First-principles data

Calculations on YSc2AlN4 [C2/m] with r²SCAN yield a shortest distance from Sc to its first shell of neighbours of 2.178 Å and a longest distance from Sc to its first shell of neighbours of 2.382 Å. Calculations on La2SbSe [Fd-3m] with r²SCAN yield a formation energy of -1.91 eV/atom. With GGA-PBEsol, we obtain for In2Si2O7 [C2/m] an electron effective mass of 0.35 m_e. Calculations on Ru5CoNi2 [I4/mmm] with LDA (VWN) yield a density of states within about 0.2 eV of the Fermi level of 1.248 states/eV per atom, a spin polarisation near the Fermi level of -6.95 % and a largest spin moment on one atom of 1.082 μB. With EAM (force field), we obtain for Ni3Cu7 [C2/m] ((010) in-plane biaxial strain of +2%) an energy relative to the unstrained cell of 3.700 meV/atom and a mean in-plane stress, positive in tension of 2.360 GPa. With GFN1-xTB (tight binding), we obtain for Ti3HfC4 [Cmmm] ((001) in-plane biaxial strain of -2%) a volume of 10.1 Å³/atom. With mBEEF, we obtain for CdAl2HfO6 [P-6m2] a volume of 12.5 Å³/atom. With r²SCAN+rVV10, we obtain for Ca2CuGa3Al4 [P-4m2] a volume of 19.0 Å³/atom. With HSE12s, we obtain for Cr2Pd3Pt5 [Pm] (alternating spin-up and spin-down (001) planes) a computed band gap of 0.00 eV. With GGA-PBEsol, we obtain for BeAg2SnS4 [I-42m] (remark: without LO-TO splitting) a highest zone-center phonon of 556 cm-1. Calculations on ScGaBr6 [Fm-3m] with r²SCAN yield a volume of 34.7 Å³/atom. With GGA-PBEsol, we obtain for AgRhSi2 [P21/m] (remark: without LO-TO splitting) a highest zone-center phonon of 440 cm-1. With GGA-PBEsol, we obtain for MgPt2Al [P4/mmm] a lowest optical phonon at the zone centre (negative if imaginary) of 76.55 cm⁻¹. Calculations on rhombohedral Lu6MoO12 with r²SCANh yield a computed smallest direct gap of 3.371 eV. With PET-OMat-S+D3(BJ) (machine-learned potential), we obtain for Li7TaO6 [R3] (sheared by +1.5% between the [0001] and [11-20] axes) an energy relative to the unstrained cell of 0.529 meV/atom and a shear stress of 1.251 GPa. With GGA-PBEsol, we obtain for Ti3TaC3 [Cmcm] an elastic Debye temperature of 647.1 K. With HSE, we obtain for LiScPb2O6 [R3] (cell parameters taken from LiTiPb2O6) a computed band gap of 2.21 eV. Calculations on VSSe [P63mc] with r²SCAN+rVV10 (remark: not the ground state; doubtful) yield a density of states within about 0.2 eV of the Fermi level of 0.810 states/eV per atom, a shear modulus (Hill average) of 29.73 GPa, a Young's modulus (Hill average) of 73.19 GPa, an elastic constant C11 of 160.4 GPa, an elastic constant C12 of 31.03 GPa and an elastic constant C13 of 12.66 GPa. With MACE-MPA-0 (machine-learned potential), we obtain for Ag4Mg5Al [P4/mmm] a shear modulus (Hill average) of 18.46 GPa, a Young's modulus (Hill average) of 49.76 GPa, an elastic constant C11 of 69.28 GPa, an elastic constant C12 of 50.19 GPa, an elastic constant C13 of 52.07 GPa and an elastic constant C33 of 53.72 GPa. With mBEEF, we obtain for YZnSbO [P4/nmm] (remark: doubtful: it includes the strain energy of another functional's geometry) a formation energy of -1.85 eV/atom. Calculations on HgGaF5 [Immm] with GGA-PBEsol yield a volume of 15.0 Å³/atom. Calculations on CdAg5Zn2 [I4/mmm] with GGA-PBEsol yield a volume of 16.4 Å³/atom. As measured, unstrained BaZrO3 (cubic perovskite, Pm-3m) has a smallest direct gap of 4.89 eV (UV-visible transmittance). Calculations on BaZrO3 [I4/mcm] (sheared by +4.5% between the [100] and [001] axes) with GW (G0W0@r²SCAN) yield a computed smallest direct gap of 4.825 eV and a median energy of the optical transitions of 10.02 eV. Calculations on Hf2Pd2GaBi [P-4m2] with vdW-DF3-opt1 (remark: doubtful: the gap is so narrow that the bands may be inverted) yield a hole mass (harmonic mean over directions) of 0.688 m_e.